First-principles data

beta-SiC (uniaxial ε_[001] = +2%, ε⊥ = 0) was studied in Tersoff (force field), where its strain energy equals 5.390 meV per atom and its uniaxial stress (tension positive) equals 8.477 GPa.
MgCoO2 (R-3m, no. 166) (under an applied pressure of 4 GPa) was studied in r²SCAN, where its total magnetic moment per atom equals 0.75 μB per atom.
vacancy-ordered double perovskite Cs2TiCl6 (under an applied pressure of 4.5 GPa) was studied in PBEsol, where its lowest zone-center optical phonon frequency (negative if imaginary) equals 71.45 cm^-1.
Within PBEsol, WNb3 (P4/mmm, no. 123) (using the WMo3 cell parameters) is found to have a calculated E_gap of 0.00 eV.
When NaOH (rhombic, Cmcm) is measured, the formation enthalpy is -425 kJ/mol (298 K). Within r²SCAN+D4, NaOH (Pbcm, no. 57) is found to have a formation enthalpy of -1.49 eV/atom.
Ag2PbO2 (C2/c, no. 15) (biaxial ε∥ = -4.5%, (001) plane) was studied in HSE06, where its calculated minimum direct energy gap equals 2.327 eV.
Within PBEsol, a sheet of SnSeTe (+2.4% biaxial strain in its plane) is found to have a nearest-neighbor distance averaged over all atoms of 2.820 angstrom, a distance between the outermost atomic planes of 3.317 angstrom, a minimum first-shell coordination distance d_min of Sn of 2.769 angstrom and a longest Sn–X distance (X = first-shell neighbor) of 2.921 angstrom.
Within rigid-ion Morse (force field), Ba2TiSnO6 (Fm-3m, no. 225) is found to have a volume of 13.4 Å³/atom.
Within r²SCAN, LuGaO3 (P63/mmc) is found to have a harmonic average of the effective mass of holes over crystal directions of 1.189 m₀.
Ti5Al2C3 MAX phase (biaxial ε∥ = -1%, (0001) plane) was studied in PBE, where its strain component in the direction normal to (0001) equals 0.457 %.
Within PET-OMat-S (machine-learned potential), Co2NiSi6 (I4/mmm) (-1.2% biaxial strain in the (001) plane) is found to have a lowest zone-center optical phonon frequency (negative if imaginary) of 140.1 cm^-1.
In2AlSb3 (I-4m2) was studied in r²SCAN, where its volume equals 33.2 Å³/atom.
In experiments on unstrained CdGa2S4 (I-4), the electron mass is 0.21 m_e (single crystal, along c, 10 K, analysis of measured exciton spectra). CdGa2S4 (Fd-3m, no. 227) (+1.2% [001] uniaxial strain) was studied in mBJ, where its electron effective mass m* equals 0.49 m₀.
2H-GaS (+2% biaxial strain in (0001), no Poisson relaxation) was studied in MACE-MPA-0+D3(BJ) (machine-learned potential), where its strain energy equals 7.480 meV per atom and its mean in-plane normal stress in the tension-positive convention equals 2.548 GPa.
When BaTiO3 (tetragonal, P4mm) is measured, the formation enthalpy is -1641 kJ/mol. cubic BaTiO3 was studied in MACE-MPA-0+D3(BJ) (machine-learned potential), where its formation enthalpy equals -3.31 eV/atom.
Hf2ZrTiO8 (P2, no. 3) (+0.8% [001] uniaxial strain) was studied in PBEsol, where its strain energy equals 0.229 meV per atom and its uniaxial stress (tension positive) equals 0.700 GPa.